Calculated properties

Crystal & Space group & Theory & Remark & Computed band gap [eV] & measured \\
\hline
Y2CuInSe4 & Cmcm, #63 & r2SCAN+rVV10 & - & 0.66 & - \\
PbGd2O2 & I4/mmm, #139 & r2SCAN & - & 0.00 & - \\
Cs3BaNi2F9 & P-3m1, #164 & HSE06 & - & 6.40 & - \\
MgMn2Fe2(PO4)4 & Pm, #6 & HSE06 & - & 1.53 & - \\
TlCoFeF6 & P-1, #2 & HSE06 & - & 2.78 & - \\
C7H13O8N & P1, #1 & HSE06 & - & 6.41 & - \\
BaIn(BF4)F2 & P1, #1 & HSE06 & - & 4.51 & - \\
K6Na3GaP4 & P6_3/mmc, #194 & r2SCAN+rVV10 & - & 1.43 & - \\
CuGaRhSe4 & P4_122, #91 & HSE06 & - & 0.00 & - \\
CaV2(PO4)3 & C2 & HSE06 & - & 1.74 & - \\
CeNiPH2 & P6_3/mmc, #194 & HSE06 & - & 0.00 & - \\
KP2TeO8 & P-3, #147 & HSE06 & - & 1.14 & - \\
TlAg2RuCl8 & P2/m, #10 & HSE06 & - & 1.18 & - \\
γ-SeO2 & - & GW (G0W0 from r2SCAN) & - & 5.87 & - \\
NbMo15 & Pm-3m & r2SCAN & - & 0.00 & - \\
Cs2TaCl4F2 & C2/m & HSE06 & - & 2.47 & - \\
Na2AgCrBr6 & R3, #146 & HSE06 & - & 2.30 & - \\
TlZnP3O9 & Pbcm, #57 & HSE06 & - & 5.70 & - \\
Ba2CuZrS5 & Cmc2_1, #36 & HSE06 & - & 0.00 & - \\
TiV2Co & Immm, #71 & r2SCAN & - & 0.00 & - \\
Ir4AlB3 & Pmmm, #47 & r2SCAN & - & 0.00 & - \\
SrVOSe2 & C2/m, #12 & HSE06 & - & 0.00 & - \\
NiPd12Cu3 & P4/mmm, #123 & r2SCAN & - & 0.00 & - \\
Ca3Ga2Si3 & Cmcm & HSE06 & - & 0.00 & - \\
C16H12BF4FeNO2 & P-1, #2 & HSE06 & - & 3.76 & - \\
MnS2 & P6_3mc, #186 & HSE06 & - & 0.72 & MnS2 (Pa-3): band gap = 2.0 eV (approximate value quoted from Zhou et al.) \\
FePdPtAu & P4mm & r2SCAN & - & 0.00 & - \\
Mn5Ti(PO4)6 & P1, #1 & r2SCAN+U & - & 0.72 & - \\
Cs4Pm3BiS8 & R-3m & HSE06 & 4f levels left out & 2.89 & - \\
Ni2TeSe & Amm2 & HSE06 & - & 0.00 & - \\
Sr3Ga4Si2 & C2/m, #12 & r2SCAN & - & 0.00 & - \\
C6H24Ba2N2NiO24 & P-1, #2 & HSE06 & - & 4.91 & - \\